AgSbS [C2/m]
functional: GGA-PBEsol
remark: doubtful: it relaxed to a cell whose proportions differ from the given one's by over 8%
lowest optical phonon frequency at Γ (imaginary shown as negative): 24.74 cm⁻¹

rhombohedral ordered Cd₀.₄Zn₀.₆S₀.₈Te₀.₂ [R3m]
functional: r²SCAN
mean atomic volume: 23 Å³/atom

W2MoS6 [Cm]
functional: LDA
calculated lowest direct bandgap: 1.463 eV

tetragonal PdLiH [P4/mmm]
functional: BEEF-vdW
density of states within about 0.2 eV of the Fermi energy: 0.145 states/eV per atom
ħω_p (directional average): 5.487 eV
basal-plane Drude plasma energy ħω_p: 5.652 eV
c-axis Drude plasma frequency: 5.139 eV
mean ρ0 × λ over crystal directions: 15.60 10⁻¹⁶ Ω m²
basal-plane ρλ: 15.77 10⁻¹⁶ Ω m²

tetragonal Bi₂Fe [I4/mcm]
functional: HSE06
remark: doubtful: the result may have an error that comes from the set-up or the analysis
lowest optical phonon frequency at Γ (imaginary shown as negative): -418.6 cm⁻¹

c-BP
functional: r²SCAN
mean atomic volume: 12 Å³/atom
measured: volume 11.77 Å³/atom (diffraction)

CsInS2 [R-3m]
functional: GGA-PBEsol
effective mass of electrons: 0.20 mₑ

monoclinic HfBaP₂O₈ [C2/m], uniaxially strained by +1.5% along [001]
functional: GGA-PBEsol
calculated band gap: 4.9 eV